{"compound": "monoclinic ordered CaS0.8Se0.2", "space_group": "C2/m, No. 12", "system": "(010) slab, 8.0 Å thick film", "method": "HSE06", "calculated smallest direct gap [eV]": 3.210}
{"compound": "rhombohedral Cd1 Mg1 S1 Te1", "space_group": "R3m, No. 160", "system": "(11-20) slab, 8.6 Å thick film", "method": "HSE06", "calculated smallest direct gap [eV]": 2.526}
{"compound": "Bi2STeI2", "space_group": "Pm", "system": "sheet, 2 layers", "method": "rVV10", "calculated smallest direct gap [eV]": 1.256}
{"compound": "monoclinic Se2 Te1", "space_group": "C2/m, No. 12", "system": "nanosheet, 4L", "method": "rVV10", "calculated smallest direct gap [eV]": 0.708}
{"compound": "monoclinic HfO2", "system": "(100) slab, 10.0 Å thick film", "method": "sX-LDA", "calculated smallest direct gap [eV]": 4.863, "lab value": "bulk HfO2 (monoclinic, P21/c): smallest direct gap 5.61 eV (powder, 300 K, diffuse reflectance)"}
{"compound": "Ge3Si", "space_group": "P21/m", "method": "HSE06", "calculated smallest direct gap [eV]": 0.565}
{"compound": "tetragonal Pb3 Se4 Sn1", "space_group": "P4/mmm, No. 123", "system": "(110) slab, 6.1 Å thick film", "method": "HSE06", "calculated smallest direct gap [eV]": 1.699}
{"compound": "tetragonal ordered In0.5Al0.5P", "space_group": "I-42d, No. 122", "system": "(110) slab, 8.0 Å thick film", "method": "HSE06", "calculated smallest direct gap [eV]": 2.494, "lab value": "In0.5Al0.5P (alloy, F-43m): smallest direct gap 2.61 eV (film, 6e+17 carriers per cm³, p-type cladding layer in laser structure, photoreflectance)"}
{"compound": "monoclinic H1 Na2 P1 Zn1", "space_group": "P21/m, No. 11", "method": "r²SCAN+rVV10", "calculated smallest direct gap [eV]": 2.054}
{"compound": "monoclinic Al2 S3", "space_group": "C2/m, No. 12", "system": "(100) slab, 14.9 Å thick film", "method": "PBEsol", "calculated smallest direct gap [eV]": 1.707, "lab value": "bulk Al2 S3 (α, P61): band gap 4.1 eV (300 K)"}
{"compound": "orthorhombic Fr1 I3 Zn1", "space_group": "Cmc21, No. 36", "system": "(010) slab, 14.7 Å thick film", "method": "HSE06", "calculated smallest direct gap [eV]": 4.083}
{"compound": "monoclinic Hf1 Mg2 O4", "space_group": "C2/m, No. 12", "system": "(110) slab, 12.6 Å thick film", "method": "HSE06", "calculated smallest direct gap [eV]": 4.686}
{"compound": "hexagonal Cd3 S1 Se1 Te1", "space_group": "P63mc, No. 186", "system": "(10-10) slab, 11.3 Å thick film", "method": "mBEEF", "calculated smallest direct gap [eV]": 1.274}
{"compound": "InGaSe3", "space_group": "P21/m", "system": "sheet, 4 layers", "method": "rVV10", "calculated smallest direct gap [eV]": 0.954}
{"compound": "ScCuSe2", "system": "(110) film, about 11 Å thick (on the ordered crystal's own axes), with Te for the outermost Se", "method": "HSE06", "calculated smallest direct gap [eV]": 1.821}
{"compound": "orthorhombic Be1 Cd1 Se2", "space_group": "Pmc21, No. 26", "system": "(010) slab, 20.9 Å thick film", "method": "HSE12s", "calculated smallest direct gap [eV]": 2.672}